Simulation summary

* quartz-type GeO2: LAK V/N 13.9 A^3/atom [experimental value: volume = 13.54 Å³/atom (298 K, diffraction)]
* AuTe2I [Pmma]: LAK V/N 34.4 A^3/atom [experimental value: volume = 30.24 Å³/atom (diffraction)]
* SiO2 [No. 182], at 4 GPa: Tersoff (force field) V/N 15.8 A^3/atom [experimental value: SiO2 (P3121) at ambient pressure: volume = 12.56 Å³/atom (diffraction)]
* ordered Hf0.25Zr0.75N [No. 65], (010) plane strained biaxially by -0.8%: PBEsol V/N 11.5 A^3/atom
* monoclinic GaAlO3, (001) plane strained biaxially by -2%: PET-MAD-S 1.6 (machine-learned potential) V/N 9.7 A^3/atom
* ordered CdS0.5Se0.25Te0.25 [No. 6], at 1.5 GPa: PBE+D3(BJ) V/N 27.5 A^3/atom
* SrCu2O3 (strontium copper oxide) [No. 65]: r2SCAN V/N 13.2 A^3/atom
* SiC [No. 160]: PBE V/N 10.9 A^3/atom [experimental value: SiC (P3m1): volume = 10.33 Å³/atom (diffraction)]
* HfVNb2Si8 (hafnium vanadium niobium silicide) [No. 44]: PBEsol V/N 14.6 A^3/atom
* ordered HgSe0.75S0.25 [No. 215]: PET-MAD-S 1.6+D3(BJ) (machine-learned potential) V/N 28.4 A^3/atom
* VWCN [R3m], -1% uniaxial strain along [0001]: r2SCAN V/N 9.8 A^3/atom
* BaB6 [Pm-3m]: MACE-MPA-0 (machine-learned potential) V/N 11.0 A^3/atom [experimental value: volume = 11.11 Å³/atom (diffraction)]
* hexagonal ZnSe: r2SCAN V/N 22.8 A^3/atom [experimental value: volume = 22.39 Å³/atom (diffraction)]
* ZrNiSi2 (zirconium nickel silicide) [No. 31], (010) plane strained biaxially by -1.5%: PBEsol V/N 13.8 A^3/atom
* ordered Ge0.5Si0.5S2 [No. 82]: PBEsol V/N 22.5 A^3/atom
* Hf2Zr3NbN6 (hafnium zirconium niobium nitride) [No. 156]: SCAN V/N 11.5 A^3/atom
* Ga2NP [No. 156], (0001) plane strained biaxially by -1.5%: PBE V/N 15.7 A^3/atom
* ordered In0.25Ga0.75Sb0.75As0.25 [No. 38]: MACE-MPA-0 (machine-learned potential) V/N 30.0 A^3/atom
* Ga3Sn intermetallic [No. 8]: MACE-MPA-0 (machine-learned potential) V/N 22.9 A^3/atom
* TiHfCN [No. 160]: PBE V/N 11.1 A^3/atom
* Ga4PAsSb2 [P1], P1 order with 54% unlike pairs: LDA V/N 24.1 A^3/atom
* WMoS2Se2 [P3m1], +1% uniaxial strain along [11-20]: PBE+D3(BJ) V/N 18.6 A^3/atom
* CsInHf2O6 [P4/mmm], at 6 GPa: MACE-MPA-0 (machine-learned potential) V/N 14.0 A^3/atom
* CuSbOSe [R3m], at 8 GPa: SevenNet-l3i5 (machine-learned potential) V/N 17.1 A^3/atom
* face-centered cubic Cu: PBEsol V/N 11.4 A^3/atom [experimental value: volume = 11.81 Å³/atom (diffraction)]
* CaZrCo5Ni5 intermetallic [No. 35]: MACE-MPA-0 (machine-learned potential) V/N 13.5 A^3/atom
* Al2B2N3Sb [No. 187]: rev-vdW-DF2 V/N 14.3 A^3/atom
* LaYAl2O6 (lanthanum yttrium aluminum oxide) [No. 123]: PBE V/N 10.7 A^3/atom
* TaVO5 (tantalum vanadium oxide) [No. 6], at 15 GPa: PET-OMAD-S (machine-learned potential) V/N 10.6 A^3/atom [experimental value: TaVO5 (Pnma) at ambient pressure: volume = 16.19 Å³/atom (diffraction)]
* CoNiB (cobalt nickel boride) [No. 46]: PBE V/N 8.7 A^3/atom
* ordered Sn0.2Ge0.8Se [No. 8], (001) plane strained biaxially by -1%: LDA V/N 22.3 A^3/atom
* ordered Sn0.5Ge0.5C7 [No. 115]: SevenNet-l3i5 (machine-learned potential) V/N 7.6 A^3/atom